Simulation summary

compound & space group & measured & method & volume [Å^3/atom] \\
\hline
K2UTe3 & C2/m & volume = 37.38 Å³/atom (diffraction) & GGA-PBE & 39 \\
monoclinic VCrH$_{3}$ & Cm & - & r²SCAN & 7 \\
tetragonal NaAgO & P4$_{2}$/ncm & NaAgO (I-4m2): volume = 17.37 Å³/atom (diffraction) & r²SCAN & 15 \\
Ra2MgTeO6 & Fm-3m & - & r²SCAN & 14 \\
hexagonal Zr$_{5}$ZnIn$_{3}$ & P6$_{3}$/mcm & - & r²SCAN & 22 \\
orthorhombic BaSi$_{6}$ & Cmcm & volume = 19.84 Å³/atom (293 K, diffraction) & r²SCAN & 20 \\
monoclinic Y$_{2}$Rh$_{3}$Si$_{2}$ & C2/m & - & r²SCAN & 18 \\
triclinic PbC$_{6}$ClF & P1 & - & r2SCAN+rVV10 & 14 \\